{"compound": "orthorhombic Sc2ZrGa4", "space_group": "Immm, no. 71", "method": "DFT (r2SCAN)", "Néel temperature [K]": 96}
{"compound": "jeppeite (K2Ti6O13)", "space_group": "C2/m", "system": "on the r2SCAN structure", "method": "evGW0", "computed smallest direct gap [eV]": 5.05, "experiment": "band gap = 3.5 eV (powder)"}
{"compound": "triclinic TiTa2O6", "space_group": "P-1, no. 2", "method": "DFT (r2SCAN)", "V/N [A^3/atom]": 11}
{"compound": "monoclinic Mg2Ir2Ge", "space_group": "C2/c, no. 15", "system": "Ir-193 Moessbauer spectrometry", "method": "DFT (r2SCAN)", "iridium quadrupole splitting Δ [mm/s]": -4.51, "electric field gradient (EFG) V_zz at iridium nuclei [×10²¹ V/m²]": -28.8, "electric field gradient asymmetry η at the iridium nucleus": 0.31}
{"compound": "trigonal BaRhAsO6", "space_group": "P312, no. 149", "method": "r2SCAN + SOC", "μ_orb of Rh (spins ∥ [−0.02 0 1]) [μ_B]": 0.008, "μ_orb of Rh (spins ∥ [1 0 0.01]) [μ_B]": 0.051, "μ_orb of O (spins ∥ [1 0 0.01]) [μ_B]": 0.005}
{"compound": "triclinic ZnAl2Se3S", "space_group": "P1, no. 1", "method": "DFT (r2SCAN)", "RMS atomic displacement (Se, a axis, 298 K) [Å]": 0.097, "RMS atomic displacement (Se, b axis, 298 K) [Å]": 0.098, "Se c-axis RMS displacement at 298 K [Å]": 0.099, "RMS atomic displacement (S, a axis, 298 K) [Å]": 0.100, "RMS atomic displacement (S, b axis, 298 K) [Å]": 0.098, "S c-axis RMS displacement at 298 K [Å]": 0.094}
{"compound": "FeNi12Cu3", "space_group": "P4/mmm", "method": "r2SCAN + SOC", "orbital moment of Fe for c-axis magnetisation [μ_B]": 0.052, "Fe orbital moment for magnetization along the a axis [μ_B]": 0.050}
{"compound": "cubic Mo3Sb7", "space_group": "Im-3m, no. 229", "method": "optB86b-vdW", "E_f [eV per atom]": 0.0}
{"compound": "tetragonal Zr4IrCu", "space_group": "P4/mmm, no. 123", "method": "DFT (r2SCAN)", "electric field gradient (EFG) V_zz at iridium nuclei [×10²¹ V/m²]": -10.1, "electric field gradient asymmetry η at the iridium nucleus": 0.00, "Ir quadrupolar coupling constant C_Q (absolute value) [MHz]": 199, "highest ν_NQR(Ir) [MHz]": 99.5}
{"compound": "tetragonal ordered Mg0.2Cd0.8Se", "space_group": "I-4, no. 82", "system": "Cd(i) defect, under the most favorable growth conditions for the defect", "method": "r2SCAN+rVV10 with HSE06 band edges", "remark": "further charges may be stable", "formation energy in the +2 charge state with the Fermi level at the valence band maximum [eV]": -1.50, "formation energy in the +1 charge state with the Fermi level at the valence band maximum [eV]": 0.35, "formation energy in the 0 charge state with the Fermi level at the valence band maximum [eV]": 2.27}
{"compound": "alpha-GeTe", "method": "HSEsol", "compression modulus [GPa]": 42, "experiment": "bulk modulus = 36.7 GPa (resonant ultrasound spectroscopy at room temperature)"}
{"compound": "triclinic HgRu(SO4)2", "space_group": "P-1, no. 2", "method": "r2SCAN shifted to the HSE06 gap", "index of refraction n for 589 nm light": 1.30}
{"compound": "tetragonal La2Ni4AuGe3", "space_group": "P-4m2, no. 115", "method": "DFT (r2SCAN)", "Au quadrupolar coupling constant C_Q (absolute value) [MHz]": 204, "highest ν_NQR(Au) [MHz]": 102}
{"compound": "orthorhombic NiVTe2", "space_group": "Pmna, no. 53", "method": "DFT (r2SCAN)", "remark": "With all its spins parallel, the crystal lies 48 meV per spin above this order in r2SCAN+rVV10, which is far less than in the model. So its spins don't follow the model, and none of these values can be relied on", "θ_CW [K]": -543}
{"compound": "tetragonal CrRh4CuIn2", "space_group": "P4/mmm, no. 123", "method": "r2SCAN + SOC", "Cr orbital moment for magnetization along the a axis [μ_B]": 0.006, "Cr orbital moment for magnetization along the b axis [μ_B]": 0.007, "Rh orbital moment for magnetization along the b axis [μ_B]": 0.016}
{"compound": "trigonal MoNiP8", "space_group": "P-31c, no. 163", "system": "n-type conduction", "method": "r2SCAN + SOC", "remark": "The undoped crystal's own electrons and holes change the coefficient by 10 μV/K or more up to 10²⁰ per cm³ at 300 K, up to 10²¹ at 600 K and up to 10²¹ at 900 K, and the second set's often at heavier doping and lower temperature too. Those values, of which some even have their sign reversed, hang on the overlap, and on giving electrons and holes the same relaxation time. r2SCAN can close a real gap", "Seebeck coefficient at 600 K and a carrier concentration of 1e+18 cm⁻³ [μV/K]": 8, "Seebeck coefficient at 600 K and a carrier concentration of 1e+19 cm⁻³ [μV/K]": 7, "Seebeck coefficient at 600 K and a carrier concentration of 1e+20 cm⁻³ [μV/K]": 0}